Q: What does hybrid DFT (HSE06) give for a sheet of monoclinic W2Se3S [No. 8] (1 layer)?
A: The computed band gap is 2.2 eV.

Task: estimate the HSE06@PBE result for the (010) facet of orthorhombic LiInSe2 (lithium selenoindate) [No. 33] (8.4 Å film).
Answer: ionization potential 6.6 eV

Task: estimate the DFT (r2SCAN) result for orthorhombic In2Ga4P3Sb3 [No. 25].
Answer: lattice constant a 4.175 Å, lattice constant b 12.78 Å and lattice constant c 5.868 Å

Q: What does PET-MAD-S 1.6 (machine-learned potential) give for tetragonal LaAl4 [No. 139]?
A: The formation energy is -0.4 eV per atom.
As measured, LaAl4 (β') has a formation enthalpy of -176 kJ/mol.

Task: estimate the PW91 result for a neutral As vacancy (site 3 of 4) in Ga4AlPAs4 [P1] (30-atom cell, from the pure elements) (remark: doubtful: it includes the strain energy of another functional's geometry).
Answer: formation energy 2.8 eV

Q: What does DFT (PBE) give for the (010) facet of monoclinic HfTiO4 (hafnium titanate) [No. 11] (7.3 Å film)?
A: The ionization potential is 7.4 eV.

Q: What does LAK give for a neutral P vacancy (3-fold site) in monoclinic Au2P3 [No. 12] (30-atom cell, Au-rich) (remark: doubtful: it includes the strain energy of another functional's geometry)?
A: The formation energy is 1.6 eV.

Q: What does DFT (PBEsol) give for hexagonal Ti2PbC [No. 194]?
A: The lattice constant a is 3.187 Å and the lattice constant c is 13.84 Å.
In the lab, it shows a = 3.2, c = 13.81 Å (MAX phase).

Q: What does DFT (r2SCAN) give for the (010) facet of monoclinic BaN2 (barium diazenide) [No. 15] (8.7 Å film)?
A: The density of states within about 0.2 eV of the Fermi level is 0.546 states/eV per atom.

Task: estimate the DFT (r2SCAN) result for rhombohedral Nb2Cd3Sb3P [No. 160] (remark: doubtful: the cell and its end members may not have kept one structure).
Answer: energy of mixing from Nb2Cd3P4 and Nb2Cd3Sb4 in the P-43m structure -19.69 meV/atom

Task: estimate the r²SCAN+rVV10 result for a sheet of orthorhombic WMoSe2Te2 [No. 31] (1 layer) (remark: doubtful).
Answer: electron affinity 4.6 eV

Q: What does DFT (PBEsol) give for a (0001) film of FeCo2 (about 12 Å thick ({111} on the underlying cubic axes), with Ir for the outermost Co) (remark: doubtful)?
A: The spin polarisation near the Fermi level is 3.74 %.

Task: estimate the PET-MAD-S 1.6 (machine-learned potential) result for tetragonal ZrSi4GeN8 [No. 82].
Answer: highest zone-centre vibration of the computed cell 965.6 cm⁻¹

Task: estimate the GFN1-xTB (tight binding) result for 4H-elemental silicon [No. 194].
Answer: volume 22 Å³ per atom
As measured, Si (Fd-3m) has a volume of 20.02 Å³/atom (300 K, diffraction).

Task: estimate the DFT-LDA result for a sheet of orthorhombic WMoSe4 [No. 59] (1 layer).
Answer: ionization potential 5.5 eV

Task: estimate the DFT (PBEsol) result for a (11-20) film of ThPb (about 9 Å thick, with Sn for the outermost Pb).
Answer: computed band gap 0.0 eV